First-principles data

- MgZnO2 (P3m1, no. 156): optB88-vdW computed energy band gap 1.90 eV; vs lab value: Mg0.5Zn0.5O (alloy): band gap 4.5 eV (film)
- Nb2HfMoS4Se4, sheet: HSEsol computed energy band gap 0.51 eV
- RuNiSi4 (P4/mmm), -1.5% biaxial strain in the (110) plane: DFT (PBE) computed energy band gap 0.00 eV
- GaAl5P6 (Cm, no. 8), +2% (100) biaxial strain: PBE0@PBE computed energy band gap 2.66 eV
- KLaRu2O6 (P4/mmm), -2% biaxial strain in the (100) plane: DFT (PBEsol) computed energy band gap 0.00 eV
- Sc2InGaO6 (R3, no. 146), -3.6% biaxial (0001) strain at constant perpendicular cell length: DFT (PBEsol) computed energy band gap 3.76 eV
- ScCu3Se3 (R-3, no. 148), at a pressure of 15 GPa: HSEsol computed energy band gap 1.41 eV
- Mg2Zn3O5 (Imm2, no. 44), +1% [100] uniaxial strain: PBE+D3(BJ) computed energy band gap 1.63 eV; vs lab value: Zn0.6Mg0.4O (alloy, wurtzite, P63mc): optical gap 4.35 eV (film, 298 K, direct-gap plot, excitonic edge, barrier layer, optical transmittance)
- Ge2As2STe4 (R3m, no. 160): HSE06 hybrid DFT computed energy band gap 0.56 eV
- SnSiO4 (Cmmm, no. 65): r2SCAN meta-GGA computed energy band gap 3.00 eV
- rutile SnO2 (P42/mnm), +1.2% biaxial strain in the (001) plane: HSE06@PBE computed energy band gap 2.60 eV; vs lab value: unstrained SnO2 (P42/mnm): band gap 3.5 eV (approximate)
- MoSTe (P-3m1, no. 164), +1.5% (0001) biaxial strain: MS2 (remark: doubtful: so small a gap may close between the k-points) computed energy band gap 0.05 eV
- CaPbTi2O6 (P4/mmm, no. 123), at a pressure of 2 GPa: DFT (PBE) computed energy band gap 1.54 eV
- GeBiSbTe4 (R3m, no. 160), -1% (0001) biaxial strain: r2SCAN meta-GGA computed energy band gap 0.28 eV; vs lab value: unstrained GeBiSbTe4 (trigonal, R-3m): band gap 0.2 eV
- Ti3NiSi4 (Pm, no. 6), +1.5% uniaxial deformation along [010], cell otherwise fixed: r2SCAN meta-GGA computed energy band gap 0.00 eV
- CdZn4S5 (R3m, no. 160), applied [0001]–[1-100] shear of +3%: DFT (PBEsol) computed energy band gap 1.52 eV; vs lab value: CdZn4S5 (alloy, F-43m): band gap 3.25 eV (film, 190 nm, optical absorption)
- Fe2NiNO (I4mm), -2.4% biaxial strain in the (100) plane, other dimensions held: DFT (PBE) computed energy band gap 0.00 eV
- AuCu2AsS4 (P-42m, no. 111): PW91 computed energy band gap 0.00 eV
- TiNb2TaO8 (Pm), +1.6% biaxial strain in the (010) plane, other dimensions held: DFT (PBEsol) computed energy band gap 0.00 eV
- SnGeO4 (Cmmm, no. 65), -0.75% [010] uniaxial strain: HSE06@PBE computed energy band gap 2.38 eV
- Li3GeC2 (Imm2, no. 44), with the lattice vectors of Li3SnC2: DFT (PBE) computed energy band gap 1.25 eV
- HfSi5N8 (R-3m): PBE0@PBE computed energy band gap 3.96 eV
- TiWAl (Fmm2), -1.6% uniaxial strain along [010]: PW91 computed energy band gap 0.00 eV
- Al2CS (P3m1, no. 156): DFT (PBE) computed energy band gap 1.65 eV